DFT results

IrB2 (P63/mmc) was studied in rev-vdW-DF2 (remark: doubtful: it includes the strain energy of another functional's geometry), where its ΔHf equals -0.03 eV/atom. Within PET-OMAD-S (machine-learned potential), Mg4Cu4Sn3Sb (P-43m) is found to have a Hill shear modulus of 37.47 GPa, an E_Hill of 95.18 GPa, a maximum zone-centre vibrational frequency of the computational cell of 242.8 cm-1, a MgCuSn–MgCuSb mixing energy (F-43m endmembers as reference) of -1.126 meV per atom, a νH of 0.270 and a longitudinal wave speed cL in a polycrystal of 4.482 km s⁻¹. InAl4N2P3 (R3m) was studied in BLYP, where its V/N equals 18.2 Å³ per atom. Within PBEsol, TiV2Ir (P42/mmc) is found to have a ρ(300 K) of 24.8 μΩ cm. Within rev-vdW-DF2, RbAlPH (P63mc) (ε_biax = -1.5% in the (0001) plane) is found to have a calculated smallest valence-to-conduction band gap at the same k-point of 2.540 eV. Li2Ni4As3P (Amm2) was studied in SOGGA11, where its ΔHf equals -0.53 eV/atom. TiMo2TaSi4 (Pmm2) was studied in r2SCAN, where its a-axis length equals 3.115 Å, its length of lattice vector b equals 7.965 Å, its c-axis length equals 4.785 Å, its calculated density equals 7.457 g cm⁻³, its average nearest-neighbor distance ⟨dNN⟩ equals 2.591 Å and its minimum first-shell coordination distance d_min of Si equals 2.562 Å. Within GFN1-xTB (tight binding), ZrS (P4/nmm) is found to have a V/N of 20.1 Å³ per atom. Experiment gives ZrS (P4/nmm) a volume of 19.88 Å³/atom (diffraction). W2S3Te (Pm) was studied in optPBE-vdW, where its calculated VBM–CBM gap equals 0.98 eV. Within SOGGA, LiSnAs (R-3m) is found to have a Hill shear modulus of 28.95 GPa, an E_Hill of 71.97 GPa, an elastic constant C11 of 90.35 GPa, an elastic constant C12 of 34.94 GPa, an elastic constant C13 of 27.77 GPa and an elastic constant C33 of 65.42 GPa. WCu4Al3 (I4/mmm) was studied in PBEsol, where its lowest optical phonon frequency at Γ (imaginary shown as negative) equals 121.3 cm-1. Within HISS, Mn2FeC6As6 (P-31m) is found to have a maximum local spin moment of 4.559 μ_B.